First-principles data

## MgAl₃ (Cmmm)
PET-OMat-S (machine-learned potential) results
formation enthalpy: 0.02 eV atom⁻¹

## ordered Ge₀.₅Si₀.₅O₂ (Cmmm)
GW (G₀W₀@PBE) results
theoretical lowest direct band-gap energy E_dir: 4.717 eV

## Mo₇CrN₈ (P3m1), (0001) plane strained biaxially by +3.6%
BLYP results
strain energy per atom: 35.39 meV per atom
mean biaxial stress (tension positive): 13.84 GPa

## B₄As₃Sb (Cm), (001) plane strained biaxially by -1%
HSE06@PBE results
theoretical band gap: 1.35 eV

## SnS2 (I-42d)
DFT (LDA) results
V/N: 25.0 A^3/atom

## LiCoMnO₄ (Imma)
PBE+U results
V/N: 9.6 A^3/atom

## A15 triniobium aluminide (Pm3̄n)
PET-OMAD-S (machine-learned potential) results
V/N: 17.0 A^3/atom

## rock salt scandium bismuthide (Fm3̄m)
DFT-PBE results
remark: without LO-TO splitting
maximum zone-center phonon frequency (no LO-TO splitting): 183 1/cm

## Ba₂H₃NO₆ (P6̄2m), (0001) plane strained biaxially by +3.6%
WC results
V/N: 13.4 A^3/atom
expt.: unstrained Ba2H3NO6 (P-62m): volume 13.09 Å³/atom (150 K, diffraction)

## cobalt aluminide (CoAl) (R3̄m), C2/m atomic arrangement
MACE-MPA-0 (machine-learned potential) results
total-energy difference E − E(ordered R3̄m): 0.002 meV per atom

## Co₄Al₃Fe (P4/mmm)
EAM (force field) results
C44: 84.67 GPa

## VZn₃ (Pm3̄m), (001) plane strained biaxially by -1.5%
SevenNet-0 (machine-learned potential) results
V/N: 14.0 A^3/atom
expt.: unstrained VZn3 (Pm-3m): volume 14.24 Å³/atom (diffraction)